Computed values

At the PBEsol level, Ir₂MnTa (P4/mmm, tetragonal) (up-up-down spin configuration) shows a total magnetic moment per atom of 0.1 Bohr magnetons per atom. In the lab, AlCoMn2 (F-43m) shows a saturation moment per atom of 0.5 μB (polycrystal, 5 K, SQUID magnetometry). At the HSE06 level, AlCoMn₂ (F-43m, cubic) shows a total magnetic moment per atom of 2.0 Bohr magnetons per atom. At the PBEsol level, MnMg₆As₂ (P3, trigonal) shows a total magnetic moment per atom of 0.3 Bohr magnetons per atom. According to PBEsol, FeGa4Al (I4/mcm) has a total magnetic moment per atom of 0.1 Bohr magnetons per atom. According to r2SCAN, Co₈InSiAl₆ (Fmmm, orthorhombic) (FM spin arrangement) has a total magnetic moment per atom of 0.2 Bohr magnetons per atom. At the WC level, WMnPb₂O₆ (C2/m, monoclinic) shows a total magnetic moment per atom of 0.5 Bohr magnetons per atom. At the rev-vdW-DF2 level, VBr₂I (Ama2, orthorhombic) (parallel spin alignment) shows a total magnetic moment per atom of 0.5 Bohr magnetons per atom. According to r2SCAN+rVV10, Ta2Co7 (C2/m) (on the lattice of Hf2Co7) has a total magnetic moment per atom of 1.1 Bohr magnetons per atom. At the PBEsol level, Pd₃MnFe₄ (P4/mmm, tetragonal) shows a total magnetic moment per atom of 1.9 Bohr magnetons per atom. At the r2SCAN level, Cu₅Pt₄Co₃ (P3m1, trigonal) (+1.5% [11-20] uniaxial strain) shows a total magnetic moment per atom of 0.5 Bohr magnetons per atom. At the HSE06 level, Mo6MnFeAl4C4 (Cm) (+2.4% uniaxial strain along [010]) shows a total magnetic moment per atom of 0.2 Bohr magnetons per atom. According to LDA+U, TaCrSr₂O₆ (I4/m, tetragonal) (remark: not the ground state) has a total magnetic moment per atom of 0.3 Bohr magnetons per atom. At the PBEsol level, PdCr₂Te₆ (P-31m, trigonal) (pressure: 2 GPa) shows a total magnetic moment per atom of 0.6 Bohr magnetons per atom. At the PBEsol level, NiGe₃S₄ (Pmmm, orthorhombic) shows a total magnetic moment per atom of 0.0 Bohr magnetons per atom. At the HSE06 level, Ru₃Ca₂O₈ (C2/m, monoclinic) (remark: doubtful: the cell isn't fully relaxed) shows a total magnetic moment per atom of 0.3 Bohr magnetons per atom. At the HSE06 level, MnMo₂ (I4/mmm, tetragonal) (in the unit cell of Nb₂Mn) shows a total magnetic moment per atom of 1.0 Bohr magnetons per atom.